[PET-OMat-S (machine-learned potential)] rhombohedral NbZrCN (R3m): cell volume per atom = 11.9 Å³/atom
[LDA] AgCd2InS4 (I-42m): cell volume per atom = 23.4 Å³/atom
[BEEF-vdW] monoclinic Au4Ag (C2/m): cell volume per atom = 18.6 Å³/atom
[HSE06] orthorhombic Ta3WCo2 (Fmm2), under biaxial strain of +0.75% in the (001) plane: cell volume per atom = 15.0 Å³/atom
[HSE06] orthorhombic Zr2AuGa (Cmmm): cell volume per atom = 19.2 Å³/atom
[PBEsol] orthorhombic SiC (silicon carbide) (Imm2), under biaxial strain of +1.5% in the (001) plane: cell volume per atom = 11.5 Å³/atom; vs experiment: unstrained SiC (24-layer polytype, R3m): volume 10.37 Å³/atom (diffraction)
[MACE-MPA-0 (machine-learned potential)] Cd3Ga3Sb3SeS2 (Cm): cell volume per atom = 28.6 Å³/atom
[PBEsol] tetragonal ZnPb4Se2Te3 (I-4m2): cell volume per atom = 39.0 Å³/atom
[r2SCAN+rVV10] orthorhombic LaCo2Sb2 (Fmmm): cell volume per atom = 20.3 Å³/atom
[PET-OMat-S (machine-learned potential)] cubic Ca6TiO8 (Fm-3m): cell volume per atom = 14.3 Å³/atom
[PBEsol] monoclinic Si6CSn2Ge3 (C2), under biaxial strain of -0.8% in the (001) plane: cell volume per atom = 20.2 Å³/atom
[LDA] orthorhombic WAlO4 (Cmmm), under biaxial strain of -2% in the (001) plane: cell volume per atom = 9.5 Å³/atom; vs experiment: unstrained WAlO4 (C2/m): volume 9.78 Å³/atom (diffraction)